Computed values

According to HSE06, TlFeSe2 in C2/m (-1% uniaxial strain along [010]) (remark: not the ground state; doubtful) has a calculated E_gap of 0.00 eV. In experiments on unstrained TlFeSe2 (C2/m), the band gap is 0.68 eV (electrical conductivity vs temperature).
According to r2SCAN, Mg2Pb3S3Se2 in Imm2 (external pressure of 2 GPa) has a CBM effective mass of 0.30 mₑ.
According to PBEsol, B11 TiAu has an atomic volume of 16.4 Å^3/atom. In experiments on TiAu (Pm-3m), the volume is 17.23 Å³/atom (diffraction).
At the r2SCAN+rVV10 level, Co4CdIn3 in P4/mmm shows an atomic volume of 14.4 Å^3/atom.
According to LDA, CuH4WNTe4 in I-4 has an atomic volume of 18.9 Å^3/atom.
At the r2SCAN+rVV10 level, Cs2H2Te in C2/c (biaxially strained by -1% in the (010) plane) (remark: doubtful) shows an orientationally averaged effective hole mass (harmonic average) of 2.076 mₑ.
At the PBEsol level, CdPbHg4Se2Te4 in C2 shows a CBM effective mass of 0.42 mₑ.
According to HSE06, Ti4TaC5 in I4/m has an atomic volume of 10.2 Å^3/atom.
According to WC, AlZnSbO in P4/nmm (remark: doubtful: it includes the strain energy of another functional's geometry) has an E_form of -0.92 eV/atom.
At the PET-OMat-S (machine-learned potential) level, β-WB in Cmcm (+1.6% uniaxial strain along [010], other dimensions held) shows a strain energy of 3.868 meV atom⁻¹ and an axial stress under uniaxial loading (tensile positive) of 7.180 GPa.
At the MACE-MPA-0 (machine-learned potential) level, Fe6PtPdAg2 in P4mm shows an incompressibility of 141 GPa.
At the SCAN level, TiWRu3Al3 in Pmm2 shows a calculated E_gap of 0.00 eV.
According to PBEsol, Al5BNP3As2 in Pm (biaxially strained by +2% in the (100) plane) has a strain energy of 7.601 meV atom⁻¹ and an average in-plane stress (tensile positive) of 3.383 GPa.
According to rev-vdW-DF2, SiP2O6F2 in P-3 (biaxially strained by -0.75% in the (0001) plane) (remark: doubtful) has an orientationally averaged effective hole mass (harmonic average) of 2.932 mₑ.
According to HSE06, K4CdAs2 in R-3m has an incompressibility of 16 GPa.
According to vdW-DF2, RbCrSe2O8 in P-3 has an atomic volume of 16.0 Å^3/atom.
According to r2SCAN, CuGa4AlTe8 in P-42m has a calculated smallest valence-to-conduction band gap at the same k-point of 0.603 eV.
According to PBEsol, calcium squarate (CaC4O4) in I4_1/amd (uniaxially strained by -0.8% along [100]) has a CBM effective mass of 2.13 mₑ.
At the HSEsol level, Pd3Se2 in R32 shows a lowest zone-center optical phonon frequency (negative if imaginary) of 121.2 cm^-1.
At the MACE-MPA-0 (machine-learned potential) level, NaAuTe2 in C2/m (remark: doubtful: it relaxed to a cell whose proportions differ from the given one's by over 8%) shows a lowest zone-center optical phonon frequency (negative if imaginary) of 53.49 cm^-1.
According to HSE06, iron monoaluminide (FeAl) in Pm-3m (strained +1.5% in shear between [001] and [110]) (remark: doubtful: the cells may be in different spin or electronic states, so their differences needn't come from the stated change) has a magnetic moment per atom of 0.47 Bohr magnetons per atom.
According to r2SCAN, UMn4Al8 in I4/mmm (remark: doubtful) has an atomic volume of 15.6 Å^3/atom. In the lab, it shows a volume of 15.17 Å³/atom (diffraction).
At the PBEsol level, CsIn4I5 in R-3m shows an elastic stiffness c13 of 14.79 GPa, an elastic stiffness c33 of 20.07 GPa, an elastic stiffness c44 of 13.53 GPa, an isotropic Poisson ratio (VRH) of 0.326, a v_L (polycrystal) of 2.269 km s⁻¹ and a S-wave velocity of the polycrystalline material of 1.152 km s⁻¹.
According to LDA, Sr2TeCl2 in R-3m has an E_form of -2.29 eV/atom.